At the GGA-PBE level, hexagonal Sm2Ni3Sn (P63/mmc, No. 194) shows a unit cell dimension a of 5.495 Å and a unit cell dimension c of 8.330 Å.
At the GGA-PBE level, rhombohedral ordered NiGe0.25Si0.75 (R3, No. 146) shows a ΔEf of -0.33 eV atom⁻¹.
At the GGA-PBE level, Nb5Mn5Si6 (P31m) shows a volume per atom of 14.4 Å³/atom.
At the PET-OMat-S (machine-learned potential) level, monoclinic TiMoGe2Si2 (C2, No. 5) shows a volume per atom of 14.7 Å³/atom.
At the PET-OMat-S (machine-learned potential) level, orthorhombic Ag3Cu3SnBi (Pmm2, No. 25) (remark: without LO-TO splitting) shows a maximum zone-center phonon frequency (no LO-TO splitting) of 174 1/cm.
According to GGA-PBE, clinopyroxene MgGeO3 (external pressure of 4.5 GPa) has a volume per atom of 11.0 Å³/atom. Experiment gives MgGeO3 (C2/c) at ambient pressure a volume of 10.88 Å³/atom (293 K, diffraction).
At the GGA-PBEsol level, monoclinic Ni3PdSi4 (Pm, No. 6) ([010] axis strained uniaxially by -1.2%) shows a unit cell dimension a of 5.241 Å, a unit-cell edge length b of 3.352 Å, a unit cell dimension c of 5.699 Å, a ρ_calc of 6.548 g/cc, an average distance from each atom to its closest neighbor of 2.298 Å and a minimum first-shell distance around Si of 2.235 Å.
According to GGA-PBEsol, rhombohedral ordered Si0.5Ge0.5 (R-3m, No. 166) has a theoretical min. direct gap of 0.461 eV.
At the SevenNet-0 (machine-learned potential) level, tetragonal CoAgCu6 (P4/mmm, No. 123) (-2% equibiaxial strain in (001)) shows a strain energy Es of 3.468 meV per atom and a ⟨σ∥⟩ (tension positive) of -2.345 GPa.
According to GGA-PBEsol, MgZnO2 (R3m) (-2.25% biaxial strain in the (10-10) plane, other dimensions held) has a minimum optical phonon frequency ω_min at the Γ point (imaginary modes negative) of 109.6 1/cm.
At the r²SCAN+D3(BJ) level, trigonal HfZrSe2Te2 (P-3m1, No. 164) (+3% equibiaxial strain in (0001)) shows a theoretical band gap of 0.00 eV.
At the LAK level, alpha-Cs3Sb2Cl9 (P321) (at 8 GPa) shows an effective mass of electrons of 0.39 m_0.
At the rSCAN level, CsCl-type RbCl (+1.2% equibiaxial strain in (110)) shows a strain energy Es of 0.683 meV per atom and a ⟨σ∥⟩ (tension positive) of 0.451 GPa.
At the rSCAN level, orthorhombic Cd2HgS2Se (Imm2, No. 44) (remark: doubtful: it includes the strain energy of another functional's geometry) shows a ΔEf of -0.62 eV atom⁻¹.
At the GGA-PBEsol level, cubic Ti4CN3 (Pm-3m, No. 221) ([110] axis strained uniaxially by +0.5%) shows a mean density of states in a window of roughly ±0.2 eV centred on EF of 0.362 states/eV per atom, a strain energy Es of 0.333 meV per atom and a uniaxial stress σ (positive in tension) of 2.356 GPa.
At the GGA-PBEsol level, rhombohedral KLiNb2O6 (R3m, No. 160) (-1.6% equibiaxial strain in (0001)) (remark: doubtful) shows a directionally averaged hole effective mass (harmonic mean) of 1.967 m_0.
According to GGA-PBE, rhombohedral Cd5Sn (R32, No. 155) (remark: doubtful: the k-mesh, or the interpolation on it, may be too coarse) has a mean density of states in a window of roughly ±0.2 eV centred on EF of 0.432 states/eV per atom.
According to SevenNet-l3i5 (machine-learned potential), rhombohedral SrAl2TiO6 (R32, No. 155) (remark: without LO-TO splitting) has a maximum zone-center phonon frequency (no LO-TO splitting) of 805 1/cm.
At the GGA-PBEsol level, trigonal ordered Si2.5Ge0.5C2 (P3m1, No. 156) shows a ΔEf of -0.02 eV atom⁻¹.
According to MACE-MPA-0 (machine-learned potential), tetragonal SrAl2HfO6 (P4/mmm, No. 123) (remark: without LO-TO splitting) has a maximum zone-center phonon frequency (no LO-TO splitting) of 827 1/cm.
According to MACE-MPA-0 (machine-learned potential), tetragonal Fe5CoPtNi (P4/mmm, No. 123) has a second-order elastic constant C44 of 104.3 GPa, a Voigt-Reuss-Hill Poisson ratio ν_VRH of 0.344, a longitudinal sound speed in the polycrystalline material of 5.011 km s⁻¹, a polycrystalline transverse sound velocity of 2.446 km s⁻¹ and a Debye temperature derived from elastic moduli of 353.6 K.
According to PW91, tetragonal ordered In0.5Ga0.5N (P4/mmm, No. 123) has a volume per atom of 11.5 Å³/atom.
At the GGA-PBEsol level, PbZnTe2 (R-3m) shows a volume per atom of 27.6 Å³/atom.
At the r²SCAN+D3(BJ) level, W2SSe2Te (P3m1) shows a ΔEf of -0.53 eV atom⁻¹.
According to GGA-PBE, rhombohedral Mg2SbBr (R-3m, No. 166) has a volume per atom of 27.2 Å³/atom.
At the GGA-PBEsol level, orthorhombic ordered ZrSi0.25Ge0.75 (Pmm2, No. 25) shows a volume per atom of 20.6 Å³/atom.
At the GGA-PBE level, SnGeSe4 (I-4) (+1.5% biaxial strain in the (001) plane) shows a (001) out-of-plane strain of -1.556 %.
At the HSEsol level, a two-dimensional crystal of ZrSnTe4 shows a theoretical band gap of 0.00 eV.
At the PET-MAD-S 1.6 (machine-learned potential) level, GaB4N3P2 (R3m) shows a ΔEf of -0.40 eV atom⁻¹.
According to PET-OMAD-S (machine-learned potential), defect chalcopyrite ZnIn2Te4 (-1% equibiaxial strain in (001)) has a strain energy Es of 0.843 meV per atom and a ⟨σ∥⟩ (tension positive) of -0.433 GPa.
At the GGA-PBEsol level, tetragonal BeTeO4 (I-4, No. 82) shows a minimum optical phonon frequency ω_min at the Γ point (imaginary modes negative) of 154.1 1/cm, an orientationally averaged electronic relative permittivity εr,∞ of 3.170, a direction-averaged n(0) of 1.780 and a refractive index difference ne − no of 0.057.
At the PBE+D3(BJ) level, zinc-blende CdTe (F-43m) (-1.2% biaxial strain in the (001) plane) shows a volume per atom of 34.6 Å³/atom. In experiments on unstrained CdTe (F-43m), the volume is 34.01 Å³/atom (diffraction).